{"compound": "NiCo3Si4", "space_group": "No. 146", "system": "at 6 GPa", "method": "GFN1-xTB (tight binding)", "atomic volume [Å^3/atom]": 11}
{"compound": "Ti2CaBaO6", "space_group": "No. 25", "method": "SevenNet-0 (machine-learned potential)", "atomic volume [Å^3/atom]": 13}
{"compound": "BaPbNb2O6", "space_group": "I4/mmm", "method": "SevenNet-0 (machine-learned potential)", "atomic volume [Å^3/atom]": 14}
{"compound": "ordered ZnS0.5Se0.5", "space_group": "No. 115", "system": "-0.8% biaxial strain in the (001) plane", "method": "PBEsol", "atomic volume [Å^3/atom]": 21}
{"compound": "GeSe2", "space_group": "No. 164", "method": "PBE+D3(BJ)", "atomic volume [Å^3/atom]": 22}
{"compound": "Ba2TiSnO6", "space_group": "P4/mmm", "system": "-1.2% uniaxial strain along [001]", "method": "PBE", "atomic volume [Å^3/atom]": 14}
{"compound": "BiCuCs2Br6", "space_group": "No. 123", "method": "WC", "atomic volume [Å^3/atom]": 34}
{"compound": "SnSiO4", "space_group": "Pc", "system": "-2% biaxial strain in the (001) plane", "method": "rigid-ion Morse (force field)", "remark": "doubtful: it relaxed to a cell whose proportions differ from the given one's by over 8%", "atomic volume [Å^3/atom]": 16}
{"compound": "ordered Sc0.5In0.5N", "space_group": "No. 166", "system": "+1% biaxial strain in the (10-10) plane", "method": "MACE-MPA-0 (machine-learned potential)", "atomic volume [Å^3/atom]": 12}
{"compound": "MoTiS2Te2", "space_group": "No. 187", "system": "-1.5% biaxial strain in the (0001) plane", "method": "LDA", "atomic volume [Å^3/atom]": 20}
{"compound": "face-centered cubic Pt", "system": "at 1.5 GPa", "method": "PBE", "atomic volume [Å^3/atom]": 16, "experiment": "Pt (Fm-3m) at ambient pressure: volume = 15.09 Å³/atom (diffraction)"}
{"compound": "W2O3S3", "space_group": "No. 35", "system": "at 2 GPa", "method": "rev-vdW-DF2", "atomic volume [Å^3/atom]": 20}
{"compound": "B20 MnSi", "space_group": "P213", "system": "-0.75% biaxial strain in the (001) plane", "method": "PET-OMat-S (machine-learned potential)", "atomic volume [Å^3/atom]": 11, "experiment": "unstrained MnSi (P213): volume = 11.84 Å³/atom (diffraction)"}
{"compound": "ilmenite-type SnCaO3", "method": "rigid-ion Morse (force field)", "atomic volume [Å^3/atom]": 13, "experiment": "volume = 13.29 Å³/atom (diffraction)"}
{"compound": "Mn2CaSb2", "space_group": "No. 164", "system": "at 4 GPa", "method": "SevenNet-l3i5 (machine-learned potential)", "atomic volume [Å^3/atom]": 21}
{"compound": "AlGa5In2P8", "space_group": "No. 156", "system": "+2% uniaxial strain along [1-100]", "method": "PBEsol", "atomic volume [Å^3/atom]": 22}